As1 Ga4 N1 P2(0 1 0) surface (#8), 9.3 Å slab; HSE12; IP: 5.92 eV
Ga3 Mg1 Ni4(10-10) surface (#166), 4.7 Å slab; r2SCAN (remark: doubtful: the cells may differ in a second way, such as a distortion that only some of them made, so their differences needn't come from the stated change); density of states within about 0.2 eV of the Fermi energy: 0.578 states/eV per atom
Ge1 Ni5 Pt3 Si3 (#6), neutral Pt vacancy (V_Pt) (14-fold site), 24-site supercell, all Δμ = 0 relative to the elemental phases; PET-OMat-S (machine-learned potential) (remark: doubtful: a label or description may not fit the structure that was computed); formation enthalpy: 1.29 eV
ordered Mg0.25Hg0.75S (#215), In-on-Mg substitution (In_Mg), 1 out of 4; r2SCAN; ΔE_sub: 1.99 eV
vacancy-ordered double perovskite Rb2TiCl6 (Fm-3m); PBEsol; bulk modulus: 14 GPa
Pt1 Ru1 W2 (#139); r2SCAN; V/N: 14.9 Å^3/atom
Fe4 Ru1 Zr5(1 1 0) surface (#123), 8.9 Å slab; MS0; work function: 4.22 eV
Ir4 Rh3(0 0 1) surface (#139), 13.3 Å slab; LDA; density of states within about 0.2 eV of the Fermi energy: 1.093 states/eV per atom
ordered AlAs0.5Sb0.5 (#166), Sn-on-Sb substitution (Sn_Sb), 1 out of 13; r²SCAN+SOC (remark: doubtful: it includes the strain energy of another functional's geometry); ΔE_sub: 0.31 eV
Sc4P3Te (P63/mmc), Se substituting for P (site 1 of 2), 1 in 18; HSE06; density of states within about 0.4 eV of the Fermi energy: 0.240 states/eV per atom
Heusler-type Mn3Si; r2SCAN (remark: doubtful); V/N: 10.8 Å^3/atom [observed: volume = 11.71 Å³/atom (diffraction)]
Ge1 La1 Rh1(0 0 1) surface (#12), 20.7 Å slab; r²SCAN+SOC; work function: 2.55 eV
Cd1 Ga2 Mg1 Pt4 (#65); r²SCAN+rVV10; V/N: 15.3 Å^3/atom
In5Ga3P8 (Cm), neutral In vacancy (site 3 of 5), 32-atom cell, from the pure elements; r²SCAN+rVV10 (remark: doubtful: it includes the strain energy of another functional's geometry); formation enthalpy: 4.56 eV
Al1 Ca1 Pt1(1 0 0) surface (#62), 3.5 Å slab; HSE06; theoretical energy band gap: 0.00 eV
full-Heusler TiCo2Ge(1 1 0) surface, 6.1 Å slab; r2SCAN (remark: doubtful); work function: 4.37 eV
B1 Ru1(10-10) surface (#194), 7.4 Å slab; r²SCAN+SOC; theoretical energy band gap: 0.00 eV
Li1 O3 Ru1 (#12); MACE-MPA-0 (machine-learned potential); formation enthalpy: -1.36 eV atom⁻¹
C1 Cu1 N2(1 0 0) surface (#63), 7.4 Å slab; PBEsol+DMFT; maximum dynamically screened moment of a d shell in the paramagnetic state: 0.016 μB; largest instantaneous d-electron local moment: 0.462 μB; QP mass enhancement: 1.004
Al2 B1 Ga1 N4(1 0 0) surface (#82), 8.5 Å slab; r²SCAN+D3(BJ)-ATM (remark: doubtful: a missing or small moment may come from starting with too little spin, or none); IP: 5.96 eV
Pt8 W1(0 0 1) surface (#139), 5.8 Å slab; optPBE-vdW; work function: 5.60 eV
Co7 Ir1 Rh6 (#156); PBEsol; density of states within about 0.4 eV of the Fermi energy: 1.257 states/eV per atom; spin polarization near the Fermi level: -5.35 %; highest spin magnetic moment among all atomic sites: 1.814 μB
Ba2 Bi1 Fe1 O6(1 1 0) surface (#225), 8.7 Å slab; r2SCAN (remark: not the ground state); highest spin magnetic moment among all atomic sites: 3.971 μB
Al5 Ga1(10-10) surface (#164), 4.9 Å slab; PBEsol; surface energy: 1.00 J/m²